According to SCAN, In3Ga2Al3N8 (Pm, monoclinic) has a volume per atom of 12.4 A^3/atom. At the Tersoff (force field) level, Si5C3 (Cm) (-0.8% biaxial strain in the (001) plane) shows a volume per atom of 12.3 A^3/atom. According to SevenNet-0+D3(BJ) (machine-learned potential), Cu2InAlO4 (P-3m1) has a volume per atom of 11.8 A^3/atom. At the DFT (PBE) level, Ni4SiGeO8 (F-43m, cubic) (under biaxial strain of -4.5% in the (001) plane) shows a volume per atom of 9.5 A^3/atom. At the DFT (PBE) level, TaNbFe4In2 (R-3m, rhombohedral) (under biaxial strain of -1.2% in the (0001) plane) shows a volume per atom of 14.1 A^3/atom. At the AM05 level, LaIrSi3 (I4mm, tetragonal) shows a volume per atom of 17.7 A^3/atom. In experiments on it, the volume is 18.04 Å³/atom (diffraction). At the Tersoff (force field) level, GeSi5 (P2/m, monoclinic) shows a volume per atom of 20.4 A^3/atom. According to DFT (PBEsol), In4Al2As3Sb3 (C2, monoclinic) has a volume per atom of 29.1 A^3/atom. At the PET-OMat-S (machine-learned potential) level, HfTaNbN3 (Imm2, orthorhombic) shows a volume per atom of 11.2 A^3/atom. According to PET-OMAD-S+D3(BJ) (machine-learned potential), tetragonal NaTaO3 has a volume per atom of 11.7 A^3/atom. As measured, NaTaO3 (Pnma) has a volume of 11.74 Å³/atom (diffraction). According to SCAN, Sn2GeSeTe2 (P-3m1, trigonal) has a volume per atom of 28.3 A^3/atom. According to DFT-LDA, Cd4SSeTe2 (Pm, monoclinic) has a volume per atom of 29.2 A^3/atom.